Computed values

## BaLaCuO4 in I4mm, +3% biaxial strain in the (001) plane
HSE06 results
remark: doubtful: it relaxed to a cell whose proportions differ from the given one's by over 8%
cell volume per atom: 14.3 Å³/atom

## NbCuZn2 in Cmmm
BEEF-vdW results
cell volume per atom: 14.9 Å³/atom

## YC6 in R-3m
PBEsol results
cell volume per atom: 10.1 Å³/atom

## Sc4AuAg3 in P4/mmm
HSE06 results
cell volume per atom: 20.1 Å³/atom

## BaCu2Si2N in I4/mmm
WC results
cell volume per atom: 16.4 Å³/atom

## TaRhFe in P6_3/mmc
MS-PBEl results
cell volume per atom: 13.7 Å³/atom

## W3N in P6_322
PBEsol results
cell volume per atom: 13.1 Å³/atom

## B4N2PAs in P3m1, under 3 GPa
r2SCAN results
cell volume per atom: 9.1 Å³/atom

## α-AgAlO2, under biaxial strain of +0.75% in the (10-10) plane
r2SCAN results
cell volume per atom: 11.1 Å³/atom
expt.: unstrained AgAlO2 (P63/mmc): volume = 11.09 Å³/atom (diffraction)

## AuCu4In2Sn in Pmm2
PET-OMAD-S (machine-learned potential) results
cell volume per atom: 17.7 Å³/atom

## Mg2SnSiN4 in I-42m, under 20 GPa
PET-OMAD-S (machine-learned potential) results
cell volume per atom: 10.9 Å³/atom

## Nb2Ga3Pd3 in C222
r2SCAN results
cell volume per atom: 15.6 Å³/atom

## KBa2BiO in P4/mmm
MACE-MPA-0 (machine-learned potential) results
cell volume per atom: 32.5 Å³/atom

## CaAl2O4 in P2_1/m
MACE-MPA-0 (machine-learned potential) results
cell volume per atom: 10.7 Å³/atom
expt.: CaAl2O4 (P21/c): volume = 12.73 Å³/atom (diffraction)

## ScPdNi4 in F-43m, +1.5% uniaxial strain along [110]
SevenNet-0 (machine-learned potential) results
cell volume per atom: 13.0 Å³/atom

## Pd4ZnCuAl2 in Cmmm
TM results
cell volume per atom: 13.7 Å³/atom

## InGa6P7 in Imm2
MACE-MPA-0 (machine-learned potential) results
cell volume per atom: 21.7 Å³/atom

## Ni3Sb in P6_3/mmc
BEEF-vdW results
cell volume per atom: 13.2 Å³/atom
expt.: Ni3Sb (Pmmn): volume = 13.02 Å³/atom (diffraction)

## Mg3SSe2 in Immm
r2SCAN results
cell volume per atom: 19.5 Å³/atom

## MgTl2Te4 in R-3m
rVV10 results
cell volume per atom: 36.6 Å³/atom

## HfTiPtSe6 in P3m1
rVV10 results
cell volume per atom: 23.6 Å³/atom

## ordered SrS0.25Se0.75 in P4/mmm
PBEsol results
cell volume per atom: 29.0 Å³/atom

## TaNb2MoCo2 in Fmm2
HSE06 results
cell volume per atom: 14.8 Å³/atom

## Mg4SiGeO8 in P3m1
PBEsol results
cell volume per atom: 10.8 Å³/atom